Simulation summary

Q: What does r²SCAN give for the (111) surface of ZnIn2SnO6 (Ibca)?
A: The ionization potential is 6.39 eV.

Q: What does r2SCAN+rVV10 give for Sb2Se3 (P21/c)?
A: The E$_{form}$ is -0.26 eV/atom.
Experimentally, Sb2Se3 (Pnma) has a formation enthalpy of -30.5 kcal/mol, or -0.265 eV/atom (298 K, high-temperature calorimetry).

Q: What does Boltzmann equation in r2SCAN+rVV10 give for Be$_2$ZnTe$_3$ (Cc)?
A: The r2SCAN BTE coherent share of κ$_{lat}$ at 300 K is 0.55 %, the anisotropy factor κ$_{lat}$(max)/κ$_{lat}$(min) at T = 300 K from the BTE with the r2SCAN meta-GGA is 1.17, the κ$_{lat}$ along the lowest-conductivity axis (T = 300 K, BTE, r²SCAN) is 16.70 W/(m K), the r2SCAN BTE mode-averaged phonon linewidth normalized by frequency at 300 K is 0.49 % and the r²SCAN+rVV10 κ$_l$,avg at T = 300 K is 18.2 W/(m K).

Task: estimate the G0W0 with spin-orbit coupling result for LaLu3S6 (P21/m).
Answer: calculated energy band gap 2.23 eV

Task: estimate the HSE06 result for Sc$_2$O$_2$S (P$\bar{3}$m1).
Answer: largest eigenvalue of the HSE06 κ$_l$ tensor at 300 K 15.99 W/(m K)

Q: What does HSE06 give for Ba2PbO3 (P21/c)?
A: The volume per atom is 21.1 Å³/atom.

Task: estimate the r2SCANh result for Nb$_4$Ti$_3$Ba$_8$O$_{24}$ (P3m1).
Answer: net spin moment 0.00 Bohr magnetons per atom

Task: estimate the HSE06 result for BaTi2O5 (C2).
Answer: calculated energy band gap 3.65 eV
In the lab, it shows an optical gap of 3.4 eV (roughly, at an unstated temperature, from the optical absorption edge, on a single crystal).

Q: What does G₀W₀@r2SCAN, before the exciton give for Al$_2$BeSiN$_4$ (I$\bar{4}$2m)?
A: The calculated G0W0 band gap without excitonic effects is 5.51 eV.

Q: What does r²SCAN give for PbAg$_3$F$_6$(01$\bar{1}$8) surface (R$\bar{3}$)?
A: The surface formation energy is 0.21 J m-2.

Q: What does r²SCAN give for the (100) surface of Na2EuGeS4 (I-42m)?
A: The surface formation energy is 0.35 J m-2.

Task: estimate the r2SCAN+rVV10 result for InSnSb (P3m1).
Answer: net spin moment 0.00 Bohr magnetons per atom

Task: estimate the phonons alone in r2SCAN, at 300 K result for Al$_8$Cu$_4$Tb (I4/mmm).
Answer: r2SCAN electron mean free path at 300 K, including any spin-orbit correction 13.8 nm and intrinsic (phonon-limited) resistivity ρ at 300 K 13.47 micro-ohm cm

Q: What does r²SCAN give for Co$_3$VNb$_2$(11$\bar{2}$2) surface (P6$_3$/mmc)?
A: The surface formation energy is 2.79 J m-2.

Task: estimate the r2SCAN+rVV10, with independent particles result for Sc$_4$SbTe$_3$ (I4/mmm).
Answer: k$_{film}$(365 nm) 1.46 and 365 nm refractive index (RI) of the film 2.73

Task: estimate the r²SCAN result for ordered Cd$_{0.5}$Zn$_{0.5}$S (P$\bar{4}$m2).
Answer: highest principal lattice thermal conductivity (LTC) at 300 K from an r2SCAN phonon BTE calculation 14.39 W/(m K)